Simulation summary

When Hf2Zr2SnO10 (R-3m, rhombohedral) is calculated with DFT (PBEsol), the mean atomic volume is 10.8 A^3/atom.
When ordered Ta0.5Nb0.5N (Pmma, orthorhombic) is calculated with PET-OMat-S (machine-learned potential), the mean atomic volume is 10.8 A^3/atom.
When Ba4Cr6WO16 (Fmm2, orthorhombic) is calculated with PBE+U, the mean atomic volume is 19.6 A^3/atom.
We ran r2SCAN meta-GGA on ordered Ta0.5Nb0.5As0.5P0.5 (Imm2, orthorhombic) and found that its mean atomic volume is 16.7 A^3/atom.
We ran PBE+U on AgFe2Al3O8 (R3m, rhombohedral) and found that its mean atomic volume is 10.6 A^3/atom.
When beta-quartz GeO2 (P6222) is calculated with DFT (PBEsol), the mean atomic volume is 16.4 A^3/atom. Experimentally, GeO2 (P42/mnm) has a volume of 9.26 Å³/atom (diffraction).
We ran GFN1-xTB (tight binding) on SnSi5 (P21/m) (+1% biaxial strain in the (001) plane) and found that its mean atomic volume is 23.6 A^3/atom.
When CsAu3O2 (P-3m1, trigonal) (biaxial ε∥ = -0.75%, (10-10) plane) is calculated with PET-MAD-S 1.6 (machine-learned potential) (remark: doubtful: it relaxed to a cell whose proportions differ from the given one's by over 8%), the mean atomic volume is 25.0 A^3/atom.
When ordered Mg0.25Zn0.75Se (P3m1, trigonal) is calculated with DFT (PBEsol), the mean atomic volume is 23.3 A^3/atom.
When carborundum (P3m1, trigonal) is calculated with vdW-DF2 (remark: doubtful: it relaxed to a cell whose proportions differ from the given one's by over 8%), the mean atomic volume is 13.1 A^3/atom. Experimentally, SiC (R3m) has a volume of 10.33 Å³/atom (diffraction).
We ran SevenNet-0 (machine-learned potential) on t-zirconium oxide and found that its mean atomic volume is 11.8 A^3/atom. Experiment gives it a volume of 11.13 Å³/atom (diffraction).
When α-PbO2-type SnO2 (Pbcn) is calculated with optB88-vdW, the mean atomic volume is 12.4 A^3/atom. Experimentally, SnO2 (P42/mnm) has a volume of 11.92 Å³/atom (diffraction).
We ran r2SCAN+rVV10 on CdHgSeTe (Pmm2) (-3% biaxial strain in the (001) plane) and found that its mean atomic volume is 31.3 A^3/atom.
We ran CHGNet 0.3.0 (machine-learned potential) on VRuO4 (Cmmm, orthorhombic) (biaxial ε∥ = +2%, (001) plane) (remark: doubtful: it relaxed to a cell whose proportions differ from the given one's by over 8%) and found that its mean atomic volume is 10.8 A^3/atom.
We ran DFT-LDA on ordered Ba0.5Ca0.5WO4 (I-4, tetragonal) (biaxial ε∥ = -1.5%, (001) plane) and found that its mean atomic volume is 13.9 A^3/atom.
We ran DFT (PBEsol) on Ge3Si2C (Imm2, orthorhombic) (at a pressure of 5 GPa) and found that its mean atomic volume is 16.8 A^3/atom.
We ran DFT (PBEsol) on Cd3Al2O6 (R3m, rhombohedral) and found that its mean atomic volume is 12.4 A^3/atom.
When cubic perovskite lead metastannate (Pm-3m, cubic) is calculated with DFT (PBE), the mean atomic volume is 14.0 A^3/atom. Measurements on PbSnO3 (Fd-3m) find a volume of 15.39 Å³/atom (diffraction).
When RbO3Br (R3m, rhombohedral) is calculated with PET-OMAD-S (machine-learned potential), the mean atomic volume is 17.8 A^3/atom.
We ran RPBE on hcp Al (P63/mmc) and found that its mean atomic volume is 16.8 A^3/atom. Measurements on Al (Fm-3m) find a volume of 16.60 Å³/atom (diffraction).
When ordered MgSn0.5Si0.5N2 (I-4, tetragonal) is calculated with r2SCAN meta-GGA, the mean atomic volume is 12.2 A^3/atom.
We ran rev-vdW-DF2 on Hg2WO4 (C2/c) and found that its mean atomic volume is 16.5 A^3/atom.
When B2 caesium fluoride is calculated with DFT (PBEsol), the mean atomic volume is 23.2 A^3/atom. When CsF (Fm-3m) is measured, the volume is 27.11 Å³/atom (diffraction).
We ran DFT (PBEsol) on InCuO (Cmme, orthorhombic) and found that its mean atomic volume is 17.0 A^3/atom.